GW (G0W0 from PBE) gives InScN2 (space group P-4m2) (-1% biaxial strain in the (001) plane) a calculated minimum direct energy gap of 2.724 eV.
PBE+U predicts that strontium cerate (space group P3m1) (under biaxial strain of -4.5% in the (0001) plane) has a calculated minimum direct energy gap of 2.326 eV.
HSE06@PBE predicts that zinc-blende boron phosphide ([111] axis strained uniaxially by -1.5%) has a calculated minimum direct energy gap of 4.144 eV. Experimentally, BP (F-43m) has a smallest direct gap of 4.25 eV (film, photo- and electroreflectance).
HSE06@PBE predicts that HfO2 (space group P42/nmc) (+2% biaxial strain in the (001) plane, other dimensions held) has a calculated minimum direct energy gap of 6.366 eV. When unstrained HfO2 (phase not stated) is measured, the smallest direct gap is 5.9 eV.
PBE+D3 predicts that ordered Sn0.5Ge0.5N (space group Ima2) has a calculated minimum direct energy gap of 1.475 eV.
RPBE gives AlScBi2O6 (space group R3) (lattice parameters set to Bi2FeAlO6 values) a calculated minimum direct energy gap of 2.982 eV.
HSE06@PBE predicts that ordered Ga0.5Al0.5BN2 (space group Cm) (under biaxial strain of -1.2% in the (001) plane) has a calculated minimum direct energy gap of 5.336 eV.
optB88-vdW predicts that In2ScYN4 (space group Pmm2) ([100] axis strained uniaxially by +1.6%) has a calculated minimum direct energy gap of 1.103 eV.
GGA-PBEsol gives ordered CdS0.5Se0.25Te0.25 (space group Pm) a calculated minimum direct energy gap of 0.214 eV.
B3LYP predicts that LuYLa2O6 (space group P3m1) (under biaxial strain of -1.5% in the (0001) plane) has a calculated minimum direct energy gap of 6.280 eV.
HSE06@PBE gives Rb2PdBr4 (space group P4/mmm) a calculated minimum direct energy gap of 2.744 eV.
GGA-PBE predicts that Cr2F5 (space group C2/c) (spins alternating (110) planes) has a calculated minimum direct energy gap of 0.712 eV.